When La3B2C2N2 (#12) is calculated with PBEsol, the atomic volume is 15 Å³ per atom.

When B2 CoFe (Pm-3m) (+1.6% uniaxial strain along [001], other dimensions held) is calculated with r2SCAN, the N(E) within ~0.2 eV of E_F is 0.327 states/eV per atom, the average electron speed at the Fermi level is 6.840 10⁵ m/s, the spin polarisation in the vicinity of the Fermi level is -21.09 %, the maximum spin magnetic moment on a single atom is 3.113 μ_B, the orbital magnetic moment of the most magnetic element is 0.046 μ_B and the E(ε) − E(0) is 2.637 meV per atom. Experiment gives unstrained CoFe (Pm-3m) an ordered moment of 2.8 μB (for Fe, ordered alloy, approximate, neutron diffraction and magnetization).

When TaNi6Cd (P4/mmm) (-3% biaxial strain in the (001) plane) is calculated with LAK, the atomic volume is 13 Å³ per atom.

We ran LDA on V4Hf3N7 (#12) (remark: doubtful: it includes the strain energy of another functional's geometry) and found that its ΔH_f is -1.7 eV/atom.

When Ga3AgAsPSe2 (#1) is calculated with r2SCAN, the calculated bandgap energy is 0.7 eV.

When SnSe3 (#129) is calculated with PET-OMat-S (machine-learned potential), the C44 is 6.95 GPa and the ν_H is 0.317.

When molybdenum ditelluride (#186) is calculated with rev-vdW-DF2, the atomic volume is 25 Å³ per atom. As measured, MoTe2 (P63/mmc) has a volume of 24.96 Å³/atom (diffraction).

We ran PET-OMat-S (machine-learned potential) on Pd3CoFe4 (#123) and found that its B_0 is 155 GPa.

We ran HSE06 on copper cadmium tin selenide (#82) (fixed Cu2ZnSnSe4 cell) and found that its calculated direct band gap is 0.839 eV. Experimentally, unstrained Cu2CdSnSe4 (tetragonal, I-42m) has a band gap of 0.96 eV.

We ran PBEsol on NbHf3C2N2 (#160) (fixed Ti3NbC2N2 cell) and found that its N(E) within ~0.2 eV of E_F is 0.239 states/eV per atom.

We ran PBEsol on Co2Pt5Zr (#139) (antiferromagnetic order between adjacent (110) planes) and found that its total magnetic moment per atom is 0.0 μ_B/atom.

We ran LDA on AlAuTi (#194) and found that its calculated bandgap energy is 0.0 eV.

When α-CO (P213) (-1.2% uniaxial strain along [001]) is calculated with HSE06+D3 (remark: doubtful: the cell may not be fully relaxed), the E(ε) − E(0) is 0.959 meV per atom and the axial stress under uniaxial loading (tensile positive) is 0.181 GPa.

When NbNiPt (Pma2) is calculated with PBEsol, the ΔH_f is -0.3 eV/atom.

When Mn2Sr3O5 (#71) is calculated with HSE06, the total magnetic moment per atom is 0.7 μ_B/atom.

We ran r2SCAN on Ru12Mo (#204) (ε_biax = +0.75% in the (001) plane) and found that its N(E) within ~0.4 eV of E_F is 1.089 states/eV per atom, its E(ε) − E(0) is 2.490 meV per atom and its average in-plane normal stress (+ tensile, − compressive) is 3.842 GPa.